| crystal | symmetry | system | measured | method | remark | result |
|---|---|---|---|---|---|---|
| UGa2 | P6/mmm | - | formation enthalpy -121 kJ/mol, or -0.419 eV per atom (give or take 0.062, at 298 K, by liquid gallium solution calorimetry) | DFT (r2SCAN) | - | enthalpy of formation -0.4 eV/atom |
| karrooite (MgTi2O5) | Cmcm | - | - | hybrid DFT (HSE06) | - | net spin moment 0.0 μB per atom |
| hexagonal AlTi3 | P63/mmc | - | - | r2SCAN, with independent particles | - | film extinction coefficient at 248 nm 2.06; film refractive index at 248 nm 1.60 |
| orthorhombic Pt2ScSi | Cmcm | - | - | DFT (r2SCAN) | - | D_calc 12.12 g/cc; ΔE vs. competing phases -4 meV per atom; cohesive energy 6.21 eV/atom; electronic DOS g(E_F) 0.24 per eV per atom |
| rhombohedral NiSiSr2 | R3m | - | - | DFT (r2SCAN) | - | volume 31 Å³ per atom |
| tetragonal Ga4Sb2SiTe | I-42m | - | - | HSE06+D3 | - | volume 26 Å³ per atom |
| Ga7AlO12 | P-1 | - | - | DFT (r2SCAN) | - | max. principal κ_L (300 K, BTE, r2SCAN) 16.20 W/(m·K) |
| ZnAl2S4 | Fd-3m | (111) surface | - | DFT (r2SCAN) | - | surface energy 0.7 J/m^2 |
| tetragonal Nb4O9Sr2Zr | P4/mmm | - | - | DFT (r2SCAN) | - | modulus of rigidity (G) 107 GPa; modulus of elasticity 271 GPa |
| rhombohedral IrMg3O6 | R-3 | (01-12) slab | - | DFT (r2SCAN) | - | ionisation energy 5.5 eV |
| tetragonal Cs2H5In | P4/mmm | - | - | r2SCAN+rVV10 | - | net spin moment 0.0 μB per atom |
| cubic Co6Sc12Sn | Im-3 | - | - | DFT (r2SCAN) | - | enthalpy of formation -0.3 eV/atom |
| hexagonal B2Ba3O12Ti3 | P-62m | - | - | DFT (r2SCAN) | - | maximum zone-center phonon frequency without the nonanalytic correction 1326 cm⁻¹ |
| cubic NSnY3 | Pm-3m | - | - | DFT (r2SCAN) | - | variation of reflectance R with polarisation at 555 nm 0 points |
| orthorhombic GaMg4Na | Pmma | - | - | DFT (r2SCAN) | - | principal plasma energy ratio ħω_p,mid/ħω_p,max 0.84; solar absorptance α_s (flat surface) 29 %; visible light transmittance of a film 10 nm thick 19 %; plasmonic figure of merit −ε′/ε″ at 300 nm 2.54; reflectivity at 300 nm 78 %; variation of reflectance R with polarisation at 300 nm 9 points |
| rhombohedral C4NTi8 | R-3m | - | - | DFT (r2SCAN) | - | net spin moment 0.0 μB per atom |
| tetragonal InNaTe2 | I4/mcm | - | - | G₀W₀@r2SCAN, with spin-orbit coupling where it matters, averaged at 300 K, over all directions | - | direction-averaged hole mass from G0W0 0.579 mₑ |
| cubic RhSSb | P213 | - | - | r2SCAN+D4 | - | volume 18 Å³ per atom |
| rucklidgeite (Bi2PbTe4) | R-3m | - | - | r2SCAN+rVV10 | - | a-axis lattice thermal conductivity at 300 K (r2SCAN, phonon BTE) 1.53 W/(m·K); b-axis κ_l at T = 300 K obtained by solving the BTE with the r²SCAN functional 1.53 W/(m·K); c-axis κ_lat at 300 K from first-principles Boltzmann transport (r²SCAN) 0.73 W/(m·K); phonon mean free path at 50% cumulative lattice thermal conductivity at 300 K (BTE, r2SCAN) 20.0 nm; lattice contribution to the thermal conductivity at 300 K (directional average, single isotope per element, r2SCAN + BTE) 1.27 W/(m·K); proportion of heat-carrying phonon scattering due to four-phonon interactions in an r2SCAN BTE calculation at 300 K 10.2 % |
| trigonal O7Rb2Tl4 | P-31m | - | - | r2SCAN+rVV10 | - | net spin moment 0.0 μB per atom |
| rhombohedral I12La6NaOs | R-3 | temperature: 300, mass of: Na, mass: 133.0 | - | Boltzmann equation in r2SCAN, with Na's mass set to 133 | without scattering by spins | κ_L along b at 300 K (r2SCAN, phonon BTE, modified mass for one element) 0.46 W/(m·K); r²SCAN Boltzmann transport lattice thermal conductivity κ_lat along c at 300 K with an artificial mass for one element 0.44 W/(m·K) |
| orthorhombic HgSSn | Cmme | - | - | r2SCAN+rVV10, from the optical spectrum | - | intraband plasma frequency 4.09 eV |
| Ca3Pd2Ga2 | Pbcm | (100) surface | - | DFT (r2SCAN) | - | surface energy 0.8 J/m^2 |
| tetragonal Fe2HoSi2 | I4/mmm | - | - | DFT (r2SCAN) | - | bulk elastic modulus 132 GPa |